With PBE0, Reuss's bound, as under hydrostatic pressure, we obtain for monoclinic CDP (P21/m) a bulk modulus B0 of 20 GPa.

Calculations on Ba2B6O9(OH)4 (P21) (on the r2SCAN structure) with QSGW with the vertex yield a calculated bandgap energy of 9.98 eV.

Calculations on rubidium hexaiodotellurate(IV) (Fm-3m) with PBE0 yield a formation energy from the elements of -0.84 eV/atom.

With optB86b-vdW, we obtain for NaIn(TeO3)2 (Pbca) a formation energy from the elements of -1.44 eV/atom.

With rVV10, we obtain for Ca2CuO3 (Immm) a formation energy from the elements of -2.40 eV/atom.

Calculations on Cs2CuNbSe4 (Fddd) with r2SCAN0 yield a formation energy from the elements of -1.26 eV/atom.

With r2SCAN+D4, we obtain for tetragonal barium dioxide an ε(0) of 13.6. Measurements on BaO2 (I4/mmm) find a static permittivity of 10.7 (298 K, at 2 MHz).

Calculations on tetragonal barium molybdate(VI) with vdW-DF3-opt2 yield a bulk modulus B0 of 64 GPa. When BaMoO4 (I41/a) is measured, the bulk modulus is 56 GPa (scheelite, high-pressure synchrotron powder X-ray diffraction).

With r2SCAN+U, we obtain for ferrous oxide (Fm-3m) a shear modulus of a randomly oriented polycrystal of 56.2 GPa, an E_iso of 151 GPa, an isotropic Poisson's ratio of 0.342, an elastic stiffness coefficient c11 of 313 GPa, an elastic stiffness coefficient c12 of 122 GPa and an elastic stiffness coefficient c13 of 142 GPa. In experiments on it, the shear modulus is 46.8 GPa (cubic, single crystal, isotropic average from single-crystal constants, nonstoichiometric wüstite, zero-pressure value of linear fit, GHz ultrasonic interferometry), the C11 is 217 GPa (cubic, single crystal, nonstoichiometric wüstite, zero-pressure value of linear fit below 4.7 GPa, GHz ultrasonic interferometry) and the C12 is 121 GPa (rock salt, 298 K, nonstoichiometric Fe(1-x)O).

With r2SCAN meta-GGA, we obtain for RbSn2Br5 (I4/mcm) a formation energy from the elements of -1.16 eV/atom.

Calculations on La4Cu6MnS10 (P-1) with HSE06 hybrid DFT yield a calculated smallest valence-to-conduction band separation at the same k-point of 2.53 eV.

With HSEsol, we obtain for antifluorite K2O (Fm-3m) a calculated bandgap energy of 3.22 eV.

With r2SCAN meta-GGA, we obtain for Co2Al5 (P63/mmc) a unit-cell parameter a of 7.613 angstrom and a lattice constant c of 7.520 angstrom. As measured, it has a = 7.68 Å (hP28).

Calculations on hafnium tin carbide MAX phase with revPBE+D3 yield a bulk modulus B0 of 152 GPa. Measurements on it find a bulk modulus of 169 GPa (211 MAX phase, hexagonal, powder, 300 K, high-pressure energy-dispersive XRD in DAC).

Calculations on MAX-phase Ti2GeC with HSE06 hybrid DFT yield an elastic stiffness coefficient c33 of 320 GPa, an elastic stiffness coefficient c44 of 134 GPa and an elastic stiffness coefficient c66 of 116 GPa.

With r2SCAN meta-GGA, we obtain for gallium(III) antimonide-I a longitudinal elastic wave velocity of 4.24 km/s. Experimentally, GaSb (F-43m) has a longitudinal speed of sound of 4.26 km/s (298 K).

Calculations on dhcp lanthanum metal (P63/mmc) with optB88-vdW yield a shear modulus of a randomly oriented polycrystal of 16.6 GPa, an E_iso of 41.5 GPa, an isotropic Poisson's ratio of 0.249, an elastic stiffness coefficient c11 of 51.8 GPa, an elastic stiffness coefficient c12 of 20.0 GPa and an elastic stiffness coefficient c13 of 12.0 GPa. Experimentally, it has a shear modulus of 14.3 GPa (α, dhcp), a Young's modulus of 38 GPa (dhcp) and a Poisson's ratio of 0.288 (derived from other measured elastic data).

Calculations on hexagonal close-packed magnesium metal with OFR2 (remark: without LO-TO splitting) yield a highest Γ-point phonon frequency of 262 cm^-1. When it is measured, the highest zone-centre phonon is 7.23 THz, or 241 cm⁻¹ (hcp, 290 K, Γ3+ mode, from force-constant fit to measured phonon data).

Calculations on cesium tetrachlorocuprate(II) (Pnma) with r2SCAN+U+rVV10 yield a formation energy from the elements of -1.67 eV/atom.

With rev-vdW-DF2, we obtain for mercury thiochromite (Fd-3m) a formation energy from the elements of -0.61 eV/atom.

With revTPSS, we obtain for hcp Tb (P63/mmc) a unit-cell parameter a of 3.574 angstrom and a lattice constant c of 5.597 angstrom. As measured, Tb (P63/mmc) has a = 3.58 Å (hcp, 298 K).

With B3LYP, we obtain for EuTiO3 (Pm-3m) an elastic stiffness coefficient c33 of 333 GPa, an elastic stiffness coefficient c44 of 114 GPa and an elastic stiffness coefficient c66 of 114 GPa. Experiment gives it a C44 of 116.3 GPa (cubic perovskite, single crystal, 288 K, resonant ultrasound spectroscopy).

With DD-RSH-CAM with spin-orbit coupling, we obtain for Tl2Hg3Te4 (C2/c) (on the r2SCAN+rVV10 structure) a calculated bandgap energy of 1.17 eV. Measurements on Tl2Hg3Te4 (C2/c) find an optical gap of 0.9 eV (at an unstated temperature).

With HISS, we obtain for RbBa2P5O15 (Pc) (on the r2SCAN structure) a calculated smallest valence-to-conduction band separation at the same k-point of 8.18 eV.

With DFT (PBEsol), we obtain for ErBiW2O9 (Pnma) a formation energy from the elements of -2.38 eV/atom.

With DFT (PBE), we obtain for Ba2ZnV2O8 (P21/c) a calculated bandgap energy of 3.44 eV.

With revTPSS, we obtain for Hg3Se2Br2 (C2/m) an average volume per atom of 30.2 Å3/atom. Experimentally, it has a volume of 28.79 Å³/atom (diffraction).

Calculations on RbBO2 (R-3c) with r2SCAN meta-GGA yield a formation energy from the elements of -2.43 eV/atom. Measurements on it find a formation enthalpy of -971 kJ/mol (298 K).

With LAK, we obtain for D022 VPt3 a V spin moment of 1.52 μB and a Pt spin moment of 0.13 μB. Measurements on VPt3 (phase not stated) find an ordered moment of 1 μB (for V, 1.7 K, atomically ordered).

With HSEsol, we obtain for MgO (Fm-3m) a θ_Debye of 965 K. Experimentally, it has a Debye temperature of 941 K.

Calculations on PbCu2O2 (C2/c) with B3LYP yield a calculated smallest valence-to-conduction band separation at the same k-point of 2.52 eV. Experimentally, it has a band gap of 1.7 eV (powder, optical measurement).

Calculations on fluorite cadmium(II) fluoride (Fm-3m) (on the r2SCAN structure) with DFT (PBEsol) (remark: on the structure from r²SCAN, of the electrons alone, at long wavelengths) yield an index of refraction of 1.71 and a double refraction of 0.000. Experiment gives it a refractive index of 1.56 (C1 (fluorite), at 589 nm).